Task: estimate the PBEsol result for F6 Ge1 Li1 Tl1 (space group #149).
Answer: volume 16 Å^3/atom

Task: estimate the HSE06 result for Bi2 Ga2 In1 P1 (space group #119).
Answer: volume 30 Å^3/atom

Q: What does PBEsol give for zircon-type lutetium orthovanadate (uniaxial strain ε = -1.2% along [001])?
A: The volume is 13 Å^3/atom.
Measurements on unstrained LuVO4 (I41/amd) find a volume of 12.80 Å³/atom (298 K, diffraction).

Task: estimate the r2SCAN+D3(BJ) result for Sn2S3Te (space group P-3m1).
Answer: volume 26 Å^3/atom

Task: estimate the LDA result for InAlO3 (space group Pm-3m).
Answer: volume 10 Å^3/atom

Q: What does r2SCAN0 give for Ag1 As2 Ca2 Cu1 (space group #187)?
A: The volume is 21 Å^3/atom.

Q: What does PBEsol give for Cu3TaS2Te2 (space group Cmm2) (+1.5% uniaxial strain along [010])?
A: The volume is 23 Å^3/atom.

Q: What does vdW-DF3-opt2 give for ordered Al0.25Ga0.75SF (space group #156)?
A: The volume is 19 Å^3/atom.

Q: What does vdW-DF2 give for Al2 Mg2 Se1 Te4 (space group #164) (uniaxial strain ε = -1% along [1-100])?
A: The volume is 31 Å^3/atom.

Q: What does PBEsol give for Mg5 O1 Se4 (space group #119)?
A: The volume is 22 Å^3/atom.

Q: What does r2SCAN+D3(BJ)-ATM give for Ti3 W1 Zn2 (space group #123)?
A: The volume is 15 Å^3/atom.

Q: What does PBEsol+D3(BJ)-ATM give for K3H2F (space group P-3m1)?
A: The volume is 20 Å^3/atom.

Task: estimate the SevenNet-l3i5 (machine-learned potential) result for lithium hexafluoroplumbate (space group #162).
Answer: volume 12 Å^3/atom

Q: What does LDA give for Cd5 Hg1 Te6 (space group #156)?
A: The volume is 34 Å^3/atom.

Task: estimate the r2SCAN result for Br1 Ca1 I2 K1 (space group #1).
Answer: volume 42 Å^3/atom

Q: What does SevenNet-0 (machine-learned potential) give for V4RhAu3 (space group I4/mmm)?
A: The volume is 15 Å^3/atom.